Calculated properties

Within LDA (VWN), MnNbO4 [Cmmm] (remark: not the ground state) is found to have a maximum spin magnetic moment on a single atom of 3.320 μ_B.

Bi₂VO₅ [Cmc2₁, orthorhombic] was studied in PBE+U, where its maximum spin magnetic moment on a single atom equals 0.940 μ_B.

In the lab, unstrained CuF2 (monoclinic distorted rutile, P21/c) shows an ordered moment of 0.75 μB (for Cu, neutron powder diffraction). Within LDA+U, CuF2 [Pbca] (+0.5% uniaxial strain along [100]) is found to have a maximum spin magnetic moment on a single atom of 0.775 μ_B, a strain energy per atom of 0.069 meV atom⁻¹ and a stress along the uniaxial loading direction (positive for tension) of 0.456 GPa.

FeCoB₂ [P2₁/m, monoclinic] (+2.4% (010) biaxial strain) was studied in r2SCAN (remark: doubtful), where its maximum spin magnetic moment on a single atom equals 1.591 μ_B.

CsB₂VO₆ [Pmn2₁, orthorhombic] was studied in r2SCAN, where its maximum spin magnetic moment on a single atom equals 0.000 μ_B.

Within r2SCAN, Rb₆MnO₄ [P6₃mc, hexagonal] is found to have a maximum spin magnetic moment on a single atom of 4.370 μ_B.

Experiment gives PbFe0.5Nb0.5O3 (alloy, rhombohedral perovskite, R3) an ordered moment of 2.55 μB (polycrystal, for Fe, 4.2 K, neutron diffraction). Pb₂FeNbO₆ [Fm3̄m, cubic] was studied in PBE+U, where its maximum spin magnetic moment on a single atom equals 4.310 μ_B.

Within PBE+U, Na₃VGe₂O₇ [P6₃/mmc, hexagonal] is found to have a maximum spin magnetic moment on a single atom of 1.870 μ_B.

When unstrained V2O3 (R-3c) is measured, the ordered moment is 1.2 μB (for V). corundum V2O3 [R-3c] (+4.5% shear strain between [11-20] and [1-100]) was studied in PBEsol, where its maximum spin magnetic moment on a single atom equals 1.014 μ_B, its strain energy per atom equals 6.026 meV atom⁻¹ and its shearing stress equals 4.502 GPa.

In experiments on unstrained K2MnF4 (tetragonal, I4/mmm), the ordered moment is 4.5 μB (for Mn, neutron diffraction). Within PBEsol+U, K2MnF4 [I4/mmm] (+1.5% uniaxial strain along [110], other dimensions held) is found to have a maximum spin magnetic moment on a single atom of 4.632 μ_B.

Within AM05, thortveitite-type Mn2P2O7 [C2/m] (+1% biaxial strain in the (100) plane) is found to have a maximum spin magnetic moment on a single atom of 4.596 μ_B, a strain energy per atom of 1.384 meV atom⁻¹ and an average in-plane normal stress (+ tensile, − compressive) of 1.926 GPa.

KNaFeF₄ [I4mm, tetragonal] (pressurized to 12 GPa) was studied in PBEsol, where its maximum spin magnetic moment on a single atom equals 3.186 μ_B.

Lu3Ni2Ge2 [Pbcm] was studied in PBE, where its maximum spin magnetic moment on a single atom equals 0.000 μ_B.

FeAs2F12 [I-42d] was studied in PBE+U, where its maximum spin magnetic moment on a single atom equals 3.810 μ_B.

Within PBE+U, Gd₂Co₁₂P₇ [P6̄, hexagonal] is found to have a maximum spin magnetic moment on a single atom of 6.880 μ_B.

In the lab, NiTa2O6 (P42/mnm) shows an ordered moment of 1.93 μB (for Ni, at 2 K, by neutron diffraction, on a powder). Within PBE, NiTa2O6 [P42/mnm] (spins ferromagnetic) is found to have a maximum spin magnetic moment on a single atom of 1.540 μ_B.